When Ba3SrHfO6 [R-3c, #167] is calculated with DFT-HSE06, the calculated VBM–CBM gap is 5.03 eV.

When wurtzite-derived ZnSiN2 (face: (0 1 0)) is calculated with a search for surface states (r²SCAN) (remark: may differ on a face or cut of like energy), the calculated surface bandgap Eg is 3.06 eV.

When the (101) surface of MnP-type PtSi is calculated with r²SCAN+rVV10, the workfunction is 5.11 eV. Experimentally, PtSi (Pnma) has a work function of 5.4 eV (approximate mid-value of reported values).

When Dy5Se4 [R-3m] is calculated with r²SCAN+rVV10 (remark: 4f moments left out), the total magnetic moment per atom is 0.00 Bohr magnetons per atom.

We ran r²SCAN+U on Ruddlesden-Popper Sr3Fe2O6 [I4/mmm, #139] and found that its bulk modulus K is 122 GPa.

We ran r²SCAN+rVV10 on Sc2RhGa [P4/mmm, #123] and found that its total magnetic moment per atom is 0.00 Bohr magnetons per atom.

When B3 MgTe is calculated with DFT-HSE06, the calculated Eg^dir is 3.33 eV and the calculated band gap with SOC is 3.04 eV. Experimentally, it has a band gap of 3.6 eV.

We ran HSEsol on Mg2Ni3O8 [C2/m] and found that its atomic volume is 9.3 A^3/atom.

When the (011) surface of Ca3Mg4Au4 [Immm, #71] is calculated with RPBE, the DFT-RPBE adsorption energy E_ads of H is -0.032 eV, the E_ads of CO (RPBE) is -0.41 eV and the H adsorption energy minus CO adsorption energy (RPBE) is 0.37 eV.

When AcH3 [Fm-3m] (atoms: as cut, against: InP) is calculated with G₀W₀@r²SCAN, the calculated Eg^QP (G₀W₀) is 1.82 eV.

When Ba3SrO4 [Pm-3m, #221] is calculated with DFT-r2SCAN, the shear elastic modulus is 41 GPa and the Young's modulus (Y) is 105 GPa.

When Hf2N [P42/mnm] is calculated with PBEsol, harmonic, the softest optical mode frequency at q = 0 in GGA-PBEsol (negative if unstable) is 14 cm^-1, the highest Γ-point phonon frequency without LO-TO splitting (PBEsol) is 574 cm^-1, the PBEsol frequency of the softest cell-doubling mode (negative values denote imaginary modes) is 71 cm^-1, the most negative phonon frequency (PBEsol, 0 if no imaginary modes) is 0 cm^-1, the maximum phonon frequency (PBEsol) is 574 cm^-1 and the average phonon frequency (PBEsol) is 264 cm^-1.

We ran DFT-r2SCAN on Mn3Co4Al [I4/mmm, #139] and found that its formation enthalpy is -0.23 eV atom⁻¹.

When a neutral Bi vacancy defect (Vac(Bi)) in rhombohedral Bi2Te3 is calculated with r²SCAN+rVV10 (remark: unsure), the vacancy-induced change in total magnetic moment is 0.00 Bohr magnetons.

We ran DFT-r2SCAN on Er2GeS [I41/amd, #141] and found that its bulk modulus K is 83 GPa.

We ran DFT-r2SCAN on the (201) surface of Ba3Sn2 [P4/mbm, #127] and found that its workfunction is 2.71 eV.

We ran DFT-r2SCAN on LuTaGe [P4/nmm, #129] and found that its average vacancy-set energy is 2.59 eV.

When Ti3CN2 [Immm, #71] is calculated with DFT-r2SCAN, the atomic volume is 9.7 A^3/atom.

We ran DD-r²SCANH with spin-orbit coupling on Ba5OS4 [I4, #79] and found that its offset of the lowest direct gap above the band gap computed with DD-r²SCANH is 0.05 eV.

We ran DFT-r2SCAN on the (010) surface of Ti3O5 [C2/m, #12] and found that its surface energy is 1.09 J m⁻².

We ran derived from HSE06, and from the study of self-trapping (r²SCAN, with the carrier's self-interaction removed), with any spin-orbit correction on K3BrCl2 [P-3m1, #164] and found that its calculated band gap (including any spin-orbit correction) minus the self-trapped hole level depth is 2.97 eV.

We ran RPA, on RPBE's structures on the (110) surface of TaMo4Si3 [I4/mcm, #140] (sites: 2) and found that its ΔE_ads of CO at the RPA level is -1.97 eV.

We ran the study of doping limits (r²SCAN+rVV10, against HSE06's band edges) on TlCu3S2 [C2/m, #12] and found that its EC − EF at the n-type doping limit is 0.74 eV and its p-type Fermi level limit above Ev is -0.38 eV.

We ran DFT-r2SCAN on the (331) surface of Ti3Zn3C [Fd-3m, #227] and found that its surface energy is 2.23 J m⁻².